GGA-PBEsol predicts that 3C-SiC (+1% (111) biaxial strain) (remark: without LO-TO splitting) has a highest optical phonon frequency at Γ of 780 1/cm. In the lab, unstrained SiC (3C (zinc blende), F-43m) shows a highest zone-centre phonon of 797.5 cm⁻¹ (292 K, FTIR reflectance).

PW91 gives rutile SnO2 (P42/mnm) (+1.5% uniaxial strain along [100], other dimensions held) (remark: without LO-TO splitting) a highest optical phonon frequency at Γ of 705 1/cm. Experimentally, unstrained SnO2 (rutile, P42/mnm) has a highest zone-centre phonon of 782 cm⁻¹ (single crystal, B2g).